intermetallic LuPdGa (Pnma) was studied in DFT (r2SCAN), where its volume equals 18.6 Å³ per atom.

Within r2SCAN+rVV10, LaRuH4 (lanthanum ruthenium hydride) (Cmcm) is found to have a volume of 10.2 Å³ per atom.

CaRhH3 (calcium rhodium hydride) (Cmcm) was studied in DFT (r2SCAN), where its volume equals 10.3 Å³ per atom.

Within DFT (r2SCAN), intermetallic Nb7Bi (Im-3m) is found to have a volume of 18.7 Å³ per atom.

Within DFT (r2SCAN), antifluorite K2O (Fm-3m) is found to have a volume of 21.5 Å³ per atom. In the lab, K2O (Fm-3m) shows a volume of 22.22 Å³/atom (diffraction).

Bi(CN2)F (Pmmm) was studied in hybrid DFT (HSE06), where its volume equals 18.9 Å³ per atom.

intermetallic CaAuAl (Pnma) was studied in DFT (r2SCAN), where its volume equals 21.2 Å³ per atom.

Within DFT (r2SCAN), intermetallic Ca2Mg3Ag (P6_3/mmc) is found to have a volume of 26.0 Å³ per atom.

Tc3Al (P63/mmc) was studied in DFT (r2SCAN), where its volume equals 14.3 Å³ per atom.

Within DFT (r2SCAN), Rb2ZrSCl4 (P4/mmm) is found to have a volume of 32.3 Å³ per atom.

Within r2SCAN+rVV10, LuAl3C3 (P63/mmc) is found to have a volume of 12.0 Å³ per atom.

Li2MgAl2 (R-3m) was studied in DFT (PBEsol), where its volume equals 16.8 Å³ per atom.

Within DFT (r2SCAN), LiAuSn (F-43m) is found to have a volume of 21.1 Å³ per atom. Experimentally, LiAuSn (P63/mmc) has a volume of 19.01 Å³/atom (diffraction).

Within DFT (r2SCAN), alpha-ThSi2-type lanthanum disilicide is found to have a volume of 21.9 Å³ per atom.

La2InAl2Sn (Imm2) was studied in DFT (r2SCAN), where its volume equals 27.3 Å³ per atom.

Within DFT (r2SCAN), β-pyrochlore CsW2O6 is found to have a volume of 15.3 Å³ per atom.

Within DFT (r2SCAN), LaPtCd2 (Cmcm) is found to have a volume of 23.3 Å³ per atom.

NdRu2B2 (neodymium ruthenium boride) (Fddd) was studied in DFT (r2SCAN), where its volume equals 14.8 Å³ per atom.

Within DFT (r2SCAN), Tl2O3 (thallium(III) oxide) (Pbcn) is found to have a volume of 14.0 Å³ per atom. When Tl2O3 (Ia-3) is measured, the volume is 14.65 Å³/atom (diffraction).

intermetallic La5MgPtCu (Amm2) was studied in DFT (PBE), where its volume equals 29.6 Å³ per atom.

CaBiBr2 (calcium bismuth bromide) (P-3m1) was studied in rev-vdW-DF2, where its volume equals 34.2 Å³ per atom.

Within DFT (r2SCAN), Ba3O2(O2) (I4/mmm) is found to have a volume of 19.7 Å³ per atom.

Within DFT (r2SCAN), KInS2 (potassium indium sulfide) (I-42d) is found to have a volume of 28.9 Å³ per atom. As measured, KInS2 (C2/c) has a volume of 27.91 Å³/atom (diffraction).

TiO(SeO4) (P21/c) was studied in r2SCAN+rVV10, where its volume equals 12.7 Å³ per atom.